Formula	Space group	System	Method	Remark	Result	expt.
W2Mo3S9Se	-	neutral S vacancy (site 8 of 9) in a sheet, 30-atom cell	HSE06	-	calculated largest Eg near the Fermi energy 1.426 eV; calculated energy gap between occupied and unoccupied states 1.426 eV	-
rhombohedral In4Al3PAs6	R3m	neutral indium self-interstitial (In_i), pure-element reservoirs, 42-atom supercell	LDA	doubtful: it includes the strain energy of another functional's geometry	formation enthalpy 2.69 eV	-
orthorhombic Sr2Ir3AgGa4 intermetallic	C222	silicon on the gallium site (SiGa) (site 3 of 3), 1 out of 12	PBEsol	-	substitutional energy -0.56 eV	-
monoclinic ordered Sn0.25Ge0.75S0.5Te0.375Se0.125	Cm	-	GW (G₀W₀@PBEsol)	doubtful: the gap is so narrow that the bands may be crossed or inverted	calculated band-gap energy 0.11 eV	-
rhombohedral NiSnSb (nickel tin antimonide)	R-3m	(0001) face, film thickness 14.1 Å	r²SCAN+rVV10	-	E_vac − EF 4.65 eV	-
tetragonal Mg3Si2 (magnesium silicide)	P43212	(100) face, film thickness 7.8 Å	PET-MAD-S 1.6 (machine-learned potential)	-	surface energy σ 0.70 J/m^2	-
monoclinic Zr2TiS4Se2	Cm	-	r²SCAN+D3(BJ)	-	volume per atom 22.5 Å³/atom	-
monoclinic AlSeI	C2/m	tellurium on the iodine site (TeI), 1 out of 12	LDA	-	net spin magnetisation per cell 1 Bohr magnetons; maximum spin magnetic moment on a single atom 0.759 Bohr magnetons	-
Hf2GaN	P63/mmc	(10-10) surface, 5.5 Å film	HSE06	doubtful: it includes the strain energy of another functional's geometry	surface energy σ 2.12 J/m^2	-
Fe2Co3Ge	P-3m1	-	r2SCAN	-	total magnetic moment per atom 1.81 μB per atom	-
rhombohedral LaAlO3	R-3c	Ni substituting for Al, 7.14% Ni	sX-LDA	-	calculated largest Eg near the Fermi energy 4.182 eV; calculated energy gap between occupied and unoccupied states 0.768 eV; net spin magnetisation per cell 1 Bohr magnetons; maximum spin magnetic moment on a single atom 1.536 Bohr magnetons	undoped LaAlO3 (rhombohedral perovskite, R-3c): band gap = 5.5 eV (single crystal, 300 K, VUV optical absorption)
tetragonal La2RhAu3Zn4 intermetallic	P-4m2	neutral zinc on the gold site (ZnAu) (4-fold site), pure-element reservoirs, 30-atom supercell	PBEsol	-	formation enthalpy 0.48 eV	-
tetragonal Cu2BiO4 (copper bismuth oxide)	I41/a	-	HSE06	doubtful: it includes the strain energy of another functional's geometry	formation energy per atom -0.70 eV atom⁻¹	-
trigonal Zn6S3Se2Te	P3m1	neutral oxygen at an interstitial site (O_i), pure-element reservoirs, 36-atom supercell	BEEF-vdW	doubtful: it includes the strain energy of another functional's geometry	formation enthalpy -0.11 eV	-
monoclinic YBiO4 (yttrium bismuth oxide)	P2/c	(001) face, film thickness 10.9 Å	HISS	-	conduction band minimum below the vacuum level 5.82 eV	-
La3PdZn intermetallic	-	(110) thin film, ~10 Å thick, indexed on the ordered crystal's axes, outermost La replaced by Ce	PBEsol	-	⟨dNN⟩ 2.806 Å; out-of-plane distance between the outermost atoms 7.910 Å; distance from a substituent to the closest unsubstituted atom of the slab 2.785 Å	-
orthorhombic RuB2 (ruthenium boride)	Pmmn	(110) face, film thickness 9.7 Å	r2SCAN	-	E_vac − EF 5.27 eV	-
VWFe2	-	(110) film, about 8 Å thick, with Mn for the outermost Fe	PBEsol	doubtful	⟨dNN⟩ 2.435 Å; out-of-plane distance between the outermost atoms 6.208 Å; distance from a substituent to the closest unsubstituted atom of the slab 2.377 Å	-
tetragonal Co8In intermetallic	I4/mmm	(001) face, film thickness 5.3 Å	r2SCAN	-	surface energy σ 2.09 J/m^2	-
monoclinic K2SnBr4 (potassium tin bromide)	C2/m	-	evGW0@r²SCAN	-	calculated band-gap energy 4.17 eV	-
cubic TiAgCu4 intermetallic	F-43m	neutral titanium vacancy (VTi), 24-atom supercell	r2SCAN	-	mean outward displacement of first-shell atoms from the defect site 0.010 Å; largest displacement magnitude among host-lattice atoms 0.021 Å	-
orthorhombic Pt3Ge2 (platinum germanide)	Cmcm	arsenic on the germanium site (AsGe) (7-fold site), 1 out of 12	r2SCAN	-	unit-cell parameter a 3.518 Å; cell parameter along the b axis 12.24 Å; length of lattice vector c 7.553 Å; average distance from the impurity site to the 7 nearest atoms 2.568 Å; relative change in mean atomic volume 0.300 %	-
A15 Mo3Ge	-	-	optPBE-vdW	-	electronic DOS in a window of about ±0.4 eV centered on the Fermi energy 0.518 states/eV per atom	-
tetragonal ordered Ba0.25Ca0.75MgPH	I4mm	-	AM05	doubtful: it includes the strain energy of another functional's geometry	formation energy per atom -0.77 eV atom⁻¹	-